Within LDA, Sc3GaAl2N6 [Amm2] (+2.4% biaxial strain in the (100) plane) is found to have a calculated smallest direct gap of 1.377 eV. intermetallic YNb [P-6m2] was studied in PBE (remark: without LO-TO splitting), where its top optical phonon equals 143 cm⁻¹. Ta3CN2 [Amm2] (-1% isotropic strain within the (001) plane) was studied in PBE, where its lattice constant a equals 2.906 Å, its lattice constant b equals 9.140 Å, its lattice constant c equals 5.260 Å, its density equals 13.86 g/cm³, its mean distance to the nearest neighbour equals 2.096 Å and its shortest distance from Ta to its first shell of neighbours equals 2.044 Å. PbSiC2 [P3m1] (-1.5% isotropic strain within the (10-10) plane) was studied in PET-OMat-S (machine-learned potential) (remark: without LO-TO splitting), where its top optical phonon equals 800 cm⁻¹. Within MACE-MPA-0 (machine-learned potential), TiSiO4 [Pmc21] (remark: without LO-TO splitting) is found to have a top optical phonon of 1066 cm⁻¹. Within PET-OMat-S (machine-learned potential), WMoO6 [P4/nmm] (-3% biaxial strain in the (001) plane) is found to have a volume of 14.2 Å³ per atom. Within PBE, LuOs2Si2 [I4/mmm] (+3% biaxial strain in the (100) plane) is found to have a density of states within about 0.2 eV of the Fermi level of 0.608 states/eV per atom. the barium titanium tin oxide Ba2TiSnO6 [Fm-3m] (-1.2% isotropic strain within the (001) plane) was studied in rigid-ion Morse (force field), where its volume equals 13.2 Å³ per atom. In5AlN6 [P-4m2] (+2.25% biaxial strain in the (001) plane, other dimensions held) was studied in LDA, where its energy relative to the unstrained cell equals 13.66 meV/atom and its mean in-plane stress, positive in tension equals 6.456 GPa. Within PBEsol+D3, the aluminum gallium arsenide Al2GaAs3 [I-4m2] (+3% isotropic strain within the (110) plane) is found to have a hole mass (harmonic mean over directions) of 0.155 m_e, an energy relative to the unstrained cell of 13.01 meV/atom and a mean in-plane stress, positive in tension of 2.931 GPa. Within PBE+D3(BJ), ordered Si1.5Ge1.5N4 [R3] (under uniaxial strain of +4.5% in the [0001] direction) (remark: doubtful) is found to have a hole mass (harmonic mean over directions) of 1.356 m_e. ordered W0.5Mo0.5Si2 [Cmme] was studied in optB88-vdW, where its density of states within about 0.4 eV of the Fermi level equals 0.127 states/eV per atom. In experiments on Ir (Fm-3m), the volume is 14.15 Å³/atom (diffraction). Within MACE-MPA-0 (machine-learned potential), hcp Ir [P63/mmc] is found to have a volume of 14.4 Å³ per atom. the titanium tungsten nitride TiWN [P3m1] (under uniaxial strain of -3% in the [0001] direction) was studied in revPBE, where its density of states within about 0.2 eV of the Fermi level equals 0.383 states/eV per atom and its mean Fermi velocity equals 5.344 10⁵ m/s. Within PBEsol, the cerium titanium oxide Ce2TiO6 [P-3m1] is found to have an energy of formation of -3.22 eV per atom. Within HSE06@PBE, a freestanding sheet of ordered W0.5Mo0.5Te2 is found to have an electron affinity of 3.19 eV. the ruthenium niobium oxide RuNbO4 [Cmmm] (+2.25% shear deformation between [100] and [010]) was studied in PBE, where its mean distance to the nearest neighbour equals 2.014 Å, its shortest distance from O to its first shell of neighbours equals 2.006 Å and its longest distance from O to its first shell of neighbours equals 2.047 Å. Within r2SCAN+rVV10, the zirconium tin sulfide ZrSnS4 [P2/m] (remark: doubtful: the gap is so narrow that the bands may be inverted) is found to have a mean electron mass of 0.42 electron masses. When unstrained ZnS (phase not stated) is measured, the density is 4.09 g/cm³ (Irtran 2). Within PBEsol, ZnS [P63mc] (+1.6% biaxial strain in the (0001) plane) is found to have a lattice constant a of 3.847 Å, a lattice constant c of 42.86 Å, a density of 4.124 g/cm³, a mean distance to the nearest neighbour of 2.324 Å, a shortest distance from S to its first shell of neighbours of 2.323 Å and a longest distance from S to its first shell of neighbours of 2.342 Å. A sheet of NbSe2 was studied in LDA, where its work function equals 5.77 eV. Cd2MoSiO6 [Fm-3m] was studied in PBE, where its net moment equals 0.16 μB per atom. Within PBEsol, intermetallic MnCo [P-6m2] (under uniaxial strain of +3% in the [0001] direction, other dimensions fixed) (remark: without LO-TO splitting) is found to have a top optical phonon of 274 cm⁻¹. Within MACE-MPA-0 (machine-learned potential), cubic Laves phase HfW2 is found to have an energy of formation of -0.18 eV per atom. Within PBEsol, PtCuAl3 [P-3m1] (remark: doubtful: it includes the strain energy of another functional's geometry) is found to have an energy of formation of -0.61 eV per atom.